First-principles data

formula	space group	case	functional	remark	result	measured
LaCo₂Ga	No. 166	-	r²SCAN	-	density 6.947 g cm⁻³; average nearest-neighbor distance 2.506 Å; unit-cell parameter a 4.193 Å; lattice parameter c 15.38 Å; average Co-site bond length (10 nearest neighbors) 2.756 Å	-
YPt2NiB	P4/mmm	-	r2SCAN+rVV10	-	DOS within ~0.2 eV of EF 0.595 states/eV per atom	-
RuCoGa₂	No. 12	-	r²SCAN	-	calculated band gap 0.00 eV	-
CsRbOsO₂F₄	No. 8	biaxially strained by -3% in the (001) plane	SOGGA11	-	E(ε) − E(0) 6.357 meV per atom; average in-plane stress (tensile positive) -1.117 GPa	-
Sr₂Ir₃Cu	No. 166	-	GGA-PBEsol	-	electrical resistivity at 300 K 94.8 micro-ohm cm	-
KInC₂O₆	No. 148	biaxially strained by -0.8% in the (0001) plane	HSE	-	calculated band gap 5.38 eV	-
Nb₆RuSn	No. 200	-	GGA-PBEsol	-	formation energy per atom -0.19 eV/atom	-
Y2ScGaN	P4/mmm	-	r²SCAN	-	formation energy per atom -1.18 eV/atom	-
TiNiCo₄	No. 216	-	optB88-vdW	-	formation energy per atom -0.13 eV/atom	-
cubic CaTiO₃	No. 221	-	PET-MAD-S 1.6 (machine-learned potential)	without LO-TO splitting	highest Γ-point phonon frequency 585 1/cm	-
NaGaAs	No. 12	biaxially strained by -2% in the (001) plane	GGA-PBEsol	-	lowest zone-center optical phonon frequency (negative if imaginary) 74.49 1/cm	-
La₃Zn₂Ga	No. 123	biaxially strained by -0.75% in the (100) plane	GGA-PBEsol	-	calculated band gap 0.00 eV	-
SrIr₃Ga₂	No. 191	-	SCAN+rVV10	doubtful	DOS within ~0.2 eV of EF 0.508 states/eV per atom	-
Rb₂TeSOF₄	No. 8	-	GGA-PBEsol	-	average electron effective mass 0.89 m₀	-
K₂Na₂TiTe₄	No. 21	biaxially strained by +2% in the (100) plane	GGA-PBEsol	-	calculated band gap 1.21 eV	-
GaAlNAs	P3m1	-	r2SCAN-L	-	atomic volume 16.3 Å³ per atom	-
YScCu₂Ga₂	No. 164	external pressure of 3 GPa	PET-OMAD-S (machine-learned potential)	without LO-TO splitting	highest Γ-point phonon frequency 247 1/cm	-
CsSrCO₃F	No. 187	-	GGA-PBEsol	doubtful	hole effective mass (harmonic mean over directions) 2.003 m₀	-
MgLaCuAu	R3m	-	PET-MAD-S 1.6 (machine-learned potential)	-	G_Hill 21.76 GPa; E_Hill 58.90 GPa; second-order elastic constant C11 101.8 GPa; second-order elastic constant C12 55.18 GPa; second-order elastic constant C13 51.45 GPa; second-order elastic constant C33 85.41 GPa	-
Sc3GeSe2	Immm	-	GGA-PBEsol	-	formation energy per atom -1.48 eV/atom	-
Lu₂Zr₂O₇ pyrochlore	-	-	DFT-LDA	-	formation energy per atom -3.82 eV/atom	-
GaAl3P3As	Amm2	-	r2SCAN+SOC	-	formation energy per atom -0.66 eV/atom	-
Zr₂WMo₃	No. 166	-	PBEsol+DMFT	-	calculated band gap 0.00 eV	-
rock-salt InP	Fm-3m	-	GAM	-	atomic volume 21.7 Å³ per atom	InP (F-43m): volume 25.27 Å³/atom (diffraction)